First-principles data

According to HSE, YTaO4 [Cmc21, No. 36] has a calculated direct gap E_g,dir of 5.489 eV, a direction-averaged hole mass m_h (harmonic mean) of 2.061 m_0, a Hill-averaged shear modulus G_H of 75.66 GPa, a VRH-averaged elastic modulus E of 186.4 GPa, an isotropic Poisson ratio (VRH) of 0.232 and an isotropic aggregate V_P of 5.558 km s⁻¹. In experiments on YTaO4 (C2/c), the optical gap is 5.0 eV (single crystal, absorption edge from Tauc plots of polarized transmittance). In experiments on YTaO4 (P2/c), the Young's modulus is 182 GPa (film, nanoindentation).
At the OFR2 level, IrSi [P4/nmm] shows a V/N of 13.8 Å³ per atom. In experiments on IrSi (Pnma), the volume is 13.99 Å³/atom (diffraction).